Calculated properties

WGeO4 [Pnna], -0.5% biaxial strain in the (010) plane by DFT (PBE) -> mean atomic volume 13.6 Å^3/atom
Pb4SnS3Te2 [I4mm], +1% uniaxial strain along [110] by PET-MAD-S 1.6 (machine-learned potential) -> mean atomic volume 30.2 Å^3/atom
hafnium phosphide [P63/mmc] by PET-MAD-S 1.6 (machine-learned potential) -> mean atomic volume 18.1 Å^3/atom
CoNiSi4 [R-3m], +3% axial strain in the [0001] direction by GFN1-xTB (tight binding) -> mean atomic volume 14.3 Å^3/atom
CaCo2Ge2 [I4/mmm] by DFT (PBEsol) -> mean atomic volume 15.7 Å^3/atom
fcc iridium by r2SCAN+rVV10 -> mean atomic volume 14.2 Å^3/atom [lab value: volume 14.15 Å³/atom (diffraction)]
ordered Ga0.2Al0.8As [R3m] by PET-OMat-S (machine-learned potential) -> mean atomic volume 23.6 Å^3/atom
ordered Zr0.5Ti0.5N [P4/mmm] by DFT (PBE) -> mean atomic volume 11.0 Å^3/atom
FeRhPdNi [Pmmm] by PET-OMat-S (machine-learned potential) -> mean atomic volume 13.2 Å^3/atom
NbTiMoN3 [Amm2], -0.8% biaxial strain in the (001) plane by optB88-vdW -> mean atomic volume 10.2 Å^3/atom
B2 cobalt aluminide, -1% axial strain in the [111] direction by RPBE -> mean atomic volume 11.9 Å^3/atom
Zn4S3O [P3m1], (0001) biaxial strain, ε = +1% by PBE+D3(BJ) -> mean atomic volume 18.1 Å^3/atom
cobalt monogermanide [Pnma] by DFT (PBEsol) -> mean atomic volume 12.7 Å^3/atom
rock-salt sodium bromide by r2SCAN meta-GGA -> mean atomic volume 26.2 Å^3/atom [lab value: volume 26.64 Å³/atom (diffraction)]
Y3Sc3GaN7 [R3m] by PET-OMat-S (machine-learned potential) -> mean atomic volume 12.6 Å^3/atom
CeAlSn [I41md], (001) biaxial strain, ε = -1.6% by PET-OMat-S (machine-learned potential) -> mean atomic volume 25.5 Å^3/atom
α-chromium metal by optB88-vdW (remark: doubtful) -> mean atomic volume 11.5 Å^3/atom [lab value: volume 11.99 Å³/atom (diffraction)]
cubic lanthanum(III) oxide [Ia-3] by PET-MAD-S 1.6 (machine-learned potential) -> mean atomic volume 18.2 Å^3/atom [lab value: volume 18.62 Å³/atom (diffraction)]
CuIn2GeO6 [P-6m2], (11-20) biaxial strain, ε = +3% by DFT-LDA -> mean atomic volume 11.6 Å^3/atom
Ag6InSn [P4/mmm], (001) biaxial strain, ε = +1.5% by DFT-LDA -> mean atomic volume 17.4 Å^3/atom
AgAu4In [P-6m2] by PET-OMat-S (machine-learned potential) -> mean atomic volume 18.9 Å^3/atom
Al2PAs [R3m], +0.75% biaxial strain in the (0001) plane by GFN1-xTB (tight binding) -> mean atomic volume 21.7 Å^3/atom
Ga5AlP4As2 [P3m1] by DFT (PBE) -> mean atomic volume 22.1 Å^3/atom
Pd [Fm-3m] by DFT-LDA -> mean atomic volume 14.1 Å^3/atom [lab value: volume 14.71 Å³/atom (diffraction)]